DFT results

Within RPA, on RPBE's structures, the (0001) surface of Zr2BS MAX phase is found to have a CO adsorption energy E_ads calculated within the random-phase approximation (RPA) of -2.79 eV. Y3N2 [Fddd] was studied in r²SCAN+D4, where its mean surface energy of the equilibrium morphology equals 1.20 J/m2, its surface area fraction of the dominant form on the equilibrium crystal shape equals 57 %, its flatness of the Wulff construction equals 1.01, its equilibrium crystal shape (ECS) elongation equals 1.01 and its formation energy E_f of 5 nm NPs equals -1.375 eV atom⁻¹. cubic BaZrO3 was studied in r²SCAN, where its E_f equals -3.60 eV atom⁻¹. Experimentally, it has a formation enthalpy of -1780 kJ/mol (298 K, Barin's thermochemical tables). CaNi2Sn [P63/mmc] was studied in r²SCAN, where its mean E_vac for a set of vacancies equals 1.11 eV.